{"formula": "cubic Laves phase HfZn₂", "xc": "DFT (r2SCAN)", "maximum local moment m_max [μB]": 0.61, "net magnetization [T]": 0.25, "magnitude of the spin polarisation of the Fermi-level density of states [%]": 5, "energy gain of the FM state over the most stable alternative spin configuration [meV per magnetic atom]": 40}
{"formula": "monoclinic Li₂Nd₃In₄", "sg": "C2/m", "case": "(001) surface plane", "xc": "DFT (r2SCAN)", "surface energy σ [J m⁻²]": 0.86}
{"formula": "orthorhombic ScV₂O₆", "sg": "Pnc2", "xc": "r2SCAN+U", "modulus of elasticity in shear [GPa]": 74, "elastic modulus [GPa]": 194}
{"formula": "CaAlSiN3", "sg": "Cc", "xc": "DFT (r2SCAN)", "modulus of elasticity in shear [GPa]": 101, "elastic modulus [GPa]": 256}
{"formula": "hexagonal RbBeAs", "sg": "P6₃/mmc", "xc": "r2SCAN+rVV10", "calculated direct band gap [eV]": 1.13}
{"formula": "tetragonal ZnBe₃Se₄", "sg": "I-42m", "xc": "the Wannier-Mott model (on r2SCAN's masses and permittivity)", "remark": "by the Wannier-Mott model", "calculated excitonic binding energy entering the optical bandgap [eV]": 0.08}
{"formula": "tetragonal Pt₅SiSb", "sg": "P4/mmm", "xc": "r2SCAN+rVV10", "density [g/cm3]": 16.73, "crystal binding energy relative to isolated atoms [eV per atom]": 5.90, "density of states at the Fermi level [per eV per atom]": 0.428}
{"formula": "hexagonal YNiSn", "sg": "P-62m", "xc": "DFT (r2SCAN)", "volume per atom [Å^3/atom]": 19.9, "measured": "YNiSn (Pnma): volume 20.23 Å³/atom (diffraction)"}
{"formula": "trigonal KBaCu", "sg": "P-3m1", "xc": "DFT (r2SCAN)", "density [g/cm3]": 2.77, "E_hull (compound itself excluded from the hull) [meV per atom]": 8, "crystal binding energy relative to isolated atoms [eV per atom]": 2.28, "density of states at the Fermi level [per eV per atom]": 0.72}
{"formula": "monoclinic Y₃NTe₃", "sg": "P2₁/c", "xc": "r2SCAN+rVV10", "magnetic moment [μ_B/atom]": 0.00}
{"formula": "monoclinic ZnCo₂O₃(O₂)", "sg": "C2/m", "case": "no spin", "xc": "DFT (r2SCAN)", "density [g/cm3]": 5.45, "crystal binding energy relative to isolated atoms [eV per atom]": 4.29}
{"formula": "orthorhombic PbGa₄O₇", "sg": "Pmn2₁", "xc": "GW (G0W0 from HSE06)", "calculated bandgap energy [eV]": 5.76}
{"formula": "triclinic CrTi₂O₅", "sg": "P-1", "xc": "r2SCANh", "r²SCANh bandgap Eg [eV]": 1.11, "Eg,dir − Eg (r2SCANh) [eV]": 0.00}
{"formula": "chalcopyrite cadmium silicon arsenide", "case": "(102) surface plane", "xc": "DFT (r2SCAN)", "surface energy σ [J m⁻²]": 0.65}
{"formula": "tetragonal Ti₄MnRu₃", "sg": "P4/mmm", "case": "no spin", "xc": "DFT (r2SCAN)", "modulus of elasticity in shear [GPa]": 103, "elastic modulus [GPa]": 268}
{"formula": "orthorhombic Mg₂PN₃", "sg": "Cmc2₁", "xc": "diffusion Monte Carlo on cohesion (with LDA's fixed nodes, against r2SCAN)", "DMC correction to the cohesive energy [eV per atom]": -0.04}